Calculated properties

* ordered Mg0.75Zn0.25O (No. 221), ε_biax = +2% in the (001) plane, all other strains zero: DFT-LDA (remark: doubtful; without LO-TO splitting) maximum zone-center phonon frequency (no LO-TO splitting) 518 cm⁻¹
* matlockite-type YOCl, +1.5% (110) biaxial strain: DFT (PBE) elastic strain energy 2.916 meV atom⁻¹, average in-plane stress (tensile positive) 1.881 GPa
* Co6Mn (No. 63): DFT (PBE) (remark: doubtful) net magnetic moment μ 0.93 μB/atom
* CdI2, isolated sheet, biaxial in-plane strain ε = +2%: r2SCAN meta-GGA calculated E_g (direct) 3.121 eV
* TiSiC2 (No. 186), [1-100] axis strained uniaxially by -4.5%: GLLB-SC direction-averaged hole mass m_h (harmonic mean) 0.687 mₑ
* NbMo2CN2 (P3m1): r2SCAN meta-GGA cell volume per atom 10.5 Å3/atom
* ReMo3S8 (No. 187), pressure: 1 GPa: GFN1-xTB (tight binding) (remark: doubtful: it relaxed to a cell whose proportions differ from the given one's by over 8%) DOS near E_F (about ±0.4 eV) 0.205 states/eV per atom
* GeZrBi2Br2, sheet: MS2 calculated bandgap energy 0.00 eV
* Co3Mn5N2 (No. 25): DFT-LDA (remark: doubtful) calculated bandgap energy 0.00 eV
* MoW3Se5Te3 (No. 156), ε_biax = -1.5% in the (0001) plane, all other strains zero: rev-vdW-DF2 calculated bandgap energy 0.26 eV
* anatase-type SnO2, ε_biax = -4.5% in the (100) plane, all other strains zero: DFT (PBE) calculated bandgap energy 2.38 eV [experiment: unstrained SnO2 (phase not stated): band gap 3.6 eV (macroscopic bulk)]
* Na2GeO3 (Cmc21), +0.75% biaxial strain in the (001) plane: DFT (PBE) electron band mass 0.43 mₑ
* WTi (No. 65), +3% (010) biaxial strain: DFT (PBE) calculated bandgap energy 0.00 eV
* wurtzite GaP: DFT (PBE) cell volume per atom 20.9 Å3/atom [experiment: GaP (F-43m): volume 20.24 Å³/atom (diffraction)]
* MoGeSi (I4mm), +1.5% biaxial strain in the (001) plane: PET-OMat-S (machine-learned potential) elastic strain energy 7.970 meV atom⁻¹, average in-plane stress (tensile positive) 5.813 GPa
* TiPO4 (No. 63): DFT (PBE) cell volume per atom 11.1 Å3/atom [experiment: volume 11.09 Å³/atom (diffraction)]
* WMoTe4, sheet: r2SCAN meta-GGA (remark: without LO-TO splitting) maximum zone-center phonon frequency (no LO-TO splitting) 284 cm⁻¹
* Al2Co6Mn3Sb (No. 164): DFT (PBE) calculated bandgap energy 0.00 eV
* Hf2Zr3O10 (I4/mmm): MACE-MPA-0 (machine-learned potential) ΔH_f -3.53 eV/atom
* Fe2RbS3 (No. 63), +1.6% strain along [100], no Poisson relaxation: r2SCAN meta-GGA DOS near E_F (about ±0.4 eV) 0.571 states/eV per atom, spin polarization around the Fermi energy 44.71 %, highest spin moment of any atom 2.277 Bohr magnetons
* AsTaTe4 (No. 65): DFT (PBE) longest center-to-vertex distance in the As coordination polyhedron 2.953 Å
* RhGe (No. 62), shear strain of +1.2% between the [001] and [010] directions: DFT (PBE) avg. NN distance r_NN 2.493 Å, min. Ge–1NN distance 2.493 Å, longest center-to-vertex distance in the Ge coordination polyhedron 2.914 Å
* PbFCl-type LaOI: DFT (PBE) mass per unit volume 5.301 g/cc, avg. NN distance r_NN 2.770 Å, length of lattice vector a 4.163 Å, unit-cell parameter c 10.19 Å, average nearest-neighbor distance at the 18-coordinate I site 4.185 Å [experiment: a = 4.14, c = 9.14 Å (PbFCl type)]
* WO2F2 (Pmc21): rev-vdW-DF2 (remark: doubtful) direction-averaged hole mass m_h (harmonic mean) 1.754 mₑ